First-principles data

CsKMg2Sb2 (P4mm), neutral Cs interstitial, 24-atom cell / HSE06 / calculated max. energy gap near E_F 1.408 eV / calculated energy gap between occupied and unoccupied states 0.000 eV
(010)-oriented Pb4SSeTe2 surface (Cm), film thickness 8.8 Å / PET-OMAD-S (machine-learned potential) / surface energy 0.3 J/m²
Co2BiO6 (P-31m) / PBEsol / heat of formation -1.1 eV per atom
SrMg2CrN4 (Pmn21), (110) surface, 8.8 Å film / HSE06 / calculated E_g (direct) 2.369 eV
AgCd2AlTe4 (I-42m) / PBEsol / Θ_D (elastic) 175.0 K
MgBeZnTe3 (P3m1) / MACE-MPA-0 (machine-learned potential) / minimum optical phonon frequency ω_min at the Γ point (imaginary modes negative) 36.54 cm-1
(110)-oriented PdAg2GaF6 surface (P-1), film thickness 6.5 Å / r2SCAN / surface energy 0.5 J/m²
(010)-oriented Cd3Se2Te surface (Cc), film thickness 7.6 Å / HSE06 / ionisation energy 6.1 eV
NbSn3S8 (P2/m), free-standing 2D crystal, 1 monolayer / LDA / workfunction 5.9 eV
y-Y2Si2O7, boron on the silicon site (site 1 of 2), 1 in every 8 substituted / PBEsol / total magnetization of the cell 1 Bohr magnetons / maximum site-projected spin moment 0.336 Bohr magnetons
Pd13Te3 (Fd-3m), lead on the palladium site (next to 10 Pd and 4 Te), 1 in every 26 substituted / optB88-vdW / DOS within ~0.4 eV of E_F 0.645 states/eV per atom
Sc4SbS2 (P2_1/m) / r2SCAN / DOS within ~0.4 eV of E_F 0.547 states/eV per atom
Si7C4Ge3 (P1), neutral vacant carbon site (site 2 of 4), 28 atoms per supercell / r²SCAN+SOC / DOS within ~0.4 eV of E_F 0.117 states/eV per atom
SrHN (Cmcm) / HSE06 / calculated E_g (direct) 2.361 eV / m_h* (harmonic average over directions) 0.600 m₀
Sn4S6SeTe (R3m), neutral vacant sulfur site (site 2 of 2), 24 atoms per supercell / optB88-vdW / calculated energy gap between occupied and unoccupied states 0.000 eV
CaRuRhC2 (I-4m2), manganese on the ruthenium site, 1 in every 5 substituted / HSE06 / DOS within ~0.4 eV of E_F 0.224 states/eV per atom
chalcopyrite AgGaS2 (I-42d), Fe substituting for Ga, 1 in 8 / PET-OMat-S (machine-learned potential) / substitutional energy 1.2 eV
CdHgTe2 (I-42d) / EV93 / calculated E_g 0.4 eV
Nb14WZn (P4/mmm) / r²SCAN+SOC / DOS within ~0.4 eV of E_F 1.032 states/eV per atom
(100)-oriented TaNi2Al5 surface (I4/mmm), film thickness 7.9 Å / r2SCAN / average nearest-neighbor distance ⟨d_NN⟩ 2.468 Å / slab thickness between the outermost nuclei 6.065 Å / minimum nearest-neighbour distance 2.323 Å
Hf2TiSe2Te4 (C2/m), free-standing 2D crystal, 1 monolayer / r²SCAN+D3(BJ) / DOS within ~0.2 eV of E_F 0.202 states/eV per atom
K3ReH6 (Fm-3m), (110) surface, 6.0 Å film / PBEsol+SOC / surface energy 0.3 J/m²
Cu3Sc3SiSe8 (P-4) / r2SCAN (remark: doubtful) / m_h* (harmonic average over directions) 3.663 m₀
BaAg3Sb2 (P-1), neutral nitrogen interstitial, relative to the pure elements, supercell of 24 atoms / HSE06 (remark: doubtful: it includes the strain energy of another functional's geometry) / formation energy E_f 1.6 eV
CrCuAl2 (P4/mmm), manganese on the chromium site, 1 in every 8 substituted / r2SCAN / a-axis length 4.069 Å / lattice constant c 3.252 Å / average of the 12 shortest interatomic distances from the doping site 2.692 Å / change in average atomic volume 0.370 %
Ti6Cu5Al (P4mm), neutral Al-on-Ti antisite (site 5 of 6), 48-atom cell / r2SCAN / greatest distance moved by any host atom 0.081 Å
(111)-oriented EuPd3 surface (Pm-3m), film thickness 7.1 Å / HSE06 / electron spin polarization in an energy window around E_F -8.03 % / maximum site-projected spin moment 6.942 Bohr magnetons
RuI3 (R-3), free-standing 2D crystal, 3 monolayers / r²SCAN+rVV10+SOC / DOS within ~0.2 eV of E_F 1.002 states/eV per atom
beta-AgGaO2, selenium on the oxygen site (3-fold site), 1 in every 16 substituted / HSE06 / calculated max. energy gap near E_F 1.171 eV / calculated energy gap between occupied and unoccupied states 1.171 eV; vs expt.: undoped AgGaO2 (Pna21): band gap = 2.19 eV (powder)
CaMgGe (P4/nmm), antimony on the germanium site, 1 in every 8 substituted / HSEsol (remark: doubtful: a missing or small moment may come from starting with too little spin, or none) / total magnetization of the cell 0.000 Bohr magnetons / maximum site-projected spin moment 0.000 Bohr magnetons
(100)-oriented RhCuSe4 surface (P2/m), film thickness 9.6 Å / r²SCAN+SOC / DOS within ~0.2 eV of E_F 0.603 states/eV per atom
Cu2Ag7 (P-31m) / r2SCAN / bulk modulus B_0 112 GPa